Computed values

Compound	Space group	Method	Result	observed
Cs2Dy2US6 (cesium dysprosium uranium sulfide)	C2/m	r2SCAN+rVV10	electric field gradient Vzz at Cs -13.3 ×10²¹ V/m²; asymmetry parameter of the electric field gradient at Cs 0.04; Cs quadrupolar coupling constant CQ (absolute value) 1.11 MHz; highest NQR transition frequency for Cs 0.237 MHz	-
Ti2Mo3Si4 (titanium molybdenum silicide)	P21/c	r²SCAN	ε1 at 633 nm -0.15; ε″(633 nm) 16	-
Sr3CaF8	I4/mmm	r²SCAN	calculated Eg (direct) 7.63 eV	-
ZrCl (zirconium chloride)	R-3m	r2SCAN+rVV10	mean Bader atomic volume of zirconium 19.8 Å^3; mean Bader atomic volume of chlorine 25.3 Å^3	-
Ba3Fe2RuO9	P63mc	r2SCAN+U	maximum integrated spin magnetization within an atomic sphere 3.85 Bohr magnetons; avg. spin splitting (VBM − 1 eV to VBM) 0.007 eV; mean spin-splitting energy over the first 1 eV of the unoccupied bands 0.00 eV; maximal spin polarization P of the charge current 0.0 %; stabilization energy of the best altermagnetic state over the best competing magnetic state 0.6 meV per magnetic atom	-
Ba2Au2SnAs (barium gold tin arsenide)	P-6m2	r²SCAN	mean Bader atomic volume of barium 27.9 Å^3; mean Bader atomic volume of gold 30.8 Å^3; mean Bader atomic volume of tin 32.4 Å^3; mean Bader atomic volume of arsenic 29.4 Å^3	-
Laves phase U2Fe3Ge	P63/mmc	r²SCAN	net magnetization 0.3 Bohr magnetons per atom	saturation moment per atom 0.1667 μB (2 K, magnetisation)
Th2Pt4BeSi3	P-4m2	r²SCAN	mean Bader atomic volume of thorium 20.7 Å^3; mean Bader atomic volume of platinum 23.8 Å^3; mean Bader atomic volume of beryllium 3.2 Å^3; mean Bader atomic volume of silicon 11.8 Å^3	-
Sr-Pd-In compound Sr3Pd6In2	Im-3m	r²SCAN	volume-normalized absorption cross section of a small nanosphere in water (400–700 nm) 25 μm²/μm³; volume-normalized absorption cross section of a small nanosphere in water (700–1350 nm) 6.9 μm²/μm³	-
MoNb2Se2Te4	R3m	r2SCAN+rVV10	shortest Mo–Se distance 2.59 Å; shortest Nb–Te distance 2.78 Å	-
C16H12N2O6Zn	P-1	r2SCAN+rVV10	CBM effective mass 3.90 mₑ	-
Ba-Pd-Cu compound Ba4Pd3Cu	Pmm2	r²SCAN	elastic stiffness C11 52.5 GPa; elastic stiffness C12 23.0 GPa; elastic stiffness C13 20.9 GPa; elastic stiffness C22 48.0 GPa; elastic stiffness C23 21.9 GPa; elastic stiffness C33 34.6 GPa	-